[r2SCAN+D3(BJ)] Hg3SO6 (space group P3_121), (0001) plane strained biaxially by -1.2%: volume = 14 A^3/atom; vs measured: unstrained Hg3SO6 (P31): volume = 14.37 Å³/atom (diffraction)
[GGA-PBE] BaCdF4 (space group P4/mmm): volume = 17 A^3/atom
[GGA-PBEsol] InAlSb2 (space group P3m1) (remark: doubtful): volume = 32 A^3/atom
[revPBE+D3(BJ)] Sr2BN2Br (space group R-3m), (0001) plane strained biaxially by -3%: volume = 21 A^3/atom
[GGA-PBE] beta-NaFeO2-type ZnGeN2: volume = 12 A^3/atom; vs measured: volume = 11.40 Å³/atom (diffraction)
[GGA-PBE] SrRuO3 (space group I4/mcm), +1% uniaxial strain parallel to [001]: volume = 12 A^3/atom; vs measured: unstrained SrRuO3 (Pnma): volume = 12.08 Å³/atom (diffraction)
[r²SCAN] TiPdSi2 (space group Pmc21): volume = 15 A^3/atom
[r2SCAN+rVV10] B2NP (space group C2/m): volume = 12 A^3/atom
[GGA-PBE] CoCuAl2 (space group P4/mmm): volume = 12 A^3/atom
[MACE-MPA-0+D3(BJ) (machine-learned potential)] Sn2CO2 (space group I-4m2): volume = 15 A^3/atom
[Stillinger-Weber (force field)] Zn4SSe2Te (space group Aem2): volume = 24 A^3/atom
[CHGNet 0.3.0 (machine-learned potential)] FePO3 (space group R3m) (remark: doubtful: it relaxed to a cell whose proportions differ from the given one's by over 8%): volume = 16 A^3/atom